First-principles data

Within r2SCAN+rVV10, PtBiSe (P213, cubic) is found to have a net magnetic moment μ of 0.00 μB/atom.

ScRbSe2 (R-3m, rhombohedral) was studied in HSE06, where its calculated minimum direct energy gap equals 3.12 eV.

V3AsTe3 (P63/m, hexagonal) was studied in r2SCAN, where its rigidity modulus equals 38 GPa and its Young's modulus equals 88 GPa.

Ag2HgSiSe4 (Pc) was studied in HSE06, where its calculated minimum direct energy gap equals 1.40 eV and its calculated band gap with SOC equals 1.34 eV.

Hf2B (R-3m, rhombohedral) was studied in r2SCAN, where its net magnetic moment μ equals 0.00 μB/atom.

Experimentally, AlRu (Pm-3m) has a volume of 13.39 Å³/atom (diffraction). B2 AlRu (Pm-3m, cubic) was studied in r2SCAN, where its V/N equals 13.3 A^3/atom.

Cu31Ba16TlO32 (C2/m, monoclinic) was studied in HSE06, where its V/N equals 16.9 A^3/atom.

the (0001) Zr5As2Te4 surface (R-3m, rhombohedral) was studied in r2SCAN (remark: on (0001), O next to Zr, H to Te), where its H2O dissociated-state energy with the fragments next to each other (r2SCAN meta-GGA) equals 1.00 eV.

Within r2SCAN+rVV10, Na_{i} in ordered Mg0.25Hg0.25Zn0.5Se (I-42m, tetragonal) (remark: may include the filling of a band) is found to have a Na binding energy (one added atom) of -0.40 eV and a single-Na insertion potential of -0.40 V.

Within r2SCAN, CuRh36Ni23La12 (P-6m2, hexagonal) is found to have an incompressibility of 175 GPa.

Be_{i} in Ga2Ti3N (P4132, cubic) was studied in r2SCAN, where its Be binding energy (one added atom) equals -2.42 eV, its lattice volume expansion due to a single beryllium interstitial equals 10.5 Å^3 and its change in total magnetic moment of the cell on adding one Be atom equals 0.00 μB.

Within r2SCAN, Hf36CoSi17C18 (P-6m2) (no spin) is found to have a crystallographic density D_x of 10.69 g cm⁻³, an E_coh per atom of 7.07 eV atom⁻¹ and a density of states at the Fermi level of 0.337 per eV per atom.

Within r2SCANh, Nb7Ga8SbO32 (Cm, monoclinic) is found to have a V/N of 12.3 A^3/atom.

Hf5LiTe10 (P-1, triclinic) was studied in r2SCAN+rVV10, where its crystallographic density D_x equals 7.68 g cm⁻³, its energy above the convex hull of competing phases equals 0 meV/atom, its E_coh per atom equals 4.76 eV atom⁻¹ and its density of states at the Fermi level equals 0.31 per eV per atom.

BaGe2P2 (P42mc, tetragonal) was studied in DD-r2SCANH with spin-orbit coupling, where its calculated bandgap energy equals 1.28 eV.

FeSe2 (Pa-3, cubic) was studied in r2SCAN, where its net magnetic moment μ equals 0.00 μB/atom.

Zr_{Mo} in MoCu2O4 (Fddd, orthorhombic) was studied in the study of a defect (r2SCAN, against HSE06's band edges, with one trapped carrier's self-interaction removed), where its defect formation energy at mid-gap under the most favorable growth conditions equals 2.67 eV.

Within the study of doping limits (r2SCAN, against HSE06's band edges), BaAg2SiS4 (I222) is found to have an n-type pinning energy below the CBM of 1.38 eV, an E_pin(p-type) − E_VBM of -0.95 eV and a doping limit (lesser of n-type and p-type) of -0.95 eV.

GaSiTe (R-3m, rhombohedral) was studied in r2SCAN+D4, where its rigidity modulus equals 23 GPa and its Young's modulus equals 57 GPa.

Within r2SCAN, the (312) Nb3Sc2Si3 surface (Cmcm, orthorhombic) is found to have a WF of 3.85 eV.

Within r2SCAN, neutral Vac_{O} in 2H-CoBaO3 (O-rich growth conditions) is found to have an E_f of 2.28 eV.

Within HSE06, N8O16PdAs7F48 (P-1, triclinic) is found to have a calculated bandgap energy of 1.67 eV.

NbTi2Si (Cmcm, orthorhombic) was studied in r2SCAN, where its rigidity modulus equals 77 GPa and its Young's modulus equals 198 GPa.

Within r2SCAN, TiWSi (Pnma) is found to have a mean energy for a set of vacant lattice sites of 2.46 eV.

Within HSE06, GeF2 (P212121, orthorhombic) is found to have a calculated bandgap energy of 5.24 eV.

Within r2SCAN, the (100) CuCa11Sr4O16 surface (I4/mmm, tetragonal) is found to have a γ_surf of 0.64 J/m2.

Be_{i} in Hf3YN4 (P63/mmc, hexagonal) was studied in r2SCAN (remark: with one N atom pushed out of its site, with the framework broken), where its Be binding energy (one added atom) equals -4.35 eV.

Within r2SCAN, RuSr3LiO6 (R-3c, rhombohedral) is found to have a rigidity modulus of 57 GPa and a Young's modulus of 144 GPa.

Ti on Bi's site in Bi2O2S (Pnnm) was studied in the study of a defect (r2SCAN, against HSE06's band edges), where its defect formation energy at mid-gap under the most favorable growth conditions equals 1.27 eV.

Within r2SCAN, interstitial He in Zr3C2N (P-3m1) is found to have a He binding energy (one added atom) of -3.64 eV, a lattice volume expansion due to a single helium interstitial of 5.7 Å^3 and a change in total magnetic moment of the cell on adding one He atom of 0.00 μB.

Sn7Ni2Gd2Ca (Cmmm, orthorhombic) was studied in r2SCAN, where its net magnetic moment μ equals 0.00 μB/atom.

chalcopyrite ZnSnP2 (I-42d) was studied in an optimally tuned hybrid (PBE-based), where its tuned short-range exact-exchange admixture equals 21.5 % and its spatial spread of the Wannier orbital on which the hybrid functional is tuned equals 3.05 Å².